crystal	space group	system	functional	remark	result	experimental value
ZrNb3CN3	Amm2	-	PBEsol	without LO-TO splitting	highest phonon wavenumber at q = 0 (without LO–TO splitting) 677 cm^-1	-
C1 Si1	Cm	-	r2SCAN	-	volumetric mass density 3.158 g/cm^3; average nearest-neighbour interatomic distance 1.749 Å; a-axis length 10.86 Å; lattice parameter b 2.832 Å; c-axis lattice parameter 4.513 Å; interaxial angle β in the conventional cell 114.2 °	C1 Si1 (hexagonal, P63mc): density 3.2 g/cm³ (300 K)
As2 Ga3 In1 Sb2	P3m1	-	revTPSS	-	density of electronic states g(E) within roughly 0.2 eV on either side of the Fermi level 0.032 states/eV per atom	-
Pd2 Y1 Zr1	Amm2	-	PET-MAD-S 1.6 (machine-learned potential)	-	V/N 21 Å^3/atom	-
TaTi3C2Si2	Pmm2	-	HISS	-	theoretical bandgap 0.0 eV	-
Hf2 N1 Ti1	P63/mmc	-	r2SCAN+rVV10	-	ΔH_f -1.0 eV/atom	-
P1 Si1	R3m	-	PET-MAD-S 1.6+D3(BJ) (machine-learned potential)	-	V/N 20 Å^3/atom	P1 Si1 (Cmc21): volume 20.64 Å³/atom (293 K, diffraction)
Ca5 O6 Sr1	C2/m	(001) biaxial strain, ε = -1%	HSE06	-	theoretical lowest direct bandgap 5.460 eV	-
Mn1 Zn5	Cmmm	-	HSE06	without LO-TO splitting	highest phonon wavenumber at q = 0 (without LO–TO splitting) 201 cm^-1	-
As1 Be2 Cs2 P1	P-6m2	-	PBEsol	-	B_0 42 GPa	-
Al2 As2 B1 Sb1	Imm2	-	PBEsol	-	hole effective mass m_h* harmonically averaged over directions 0.213 m0; G_H 47.85 GPa; E_VRH 119.6 GPa; Poisson's ratio from the Hill-averaged bulk and shear moduli 0.250; empirical-model Hv 7.226 GPa	-
Ga1 Mg1 Y1 Zn1	F-43m	-	r2SCAN+D3(BJ)	-	ΔH_f -0.4 eV/atom	-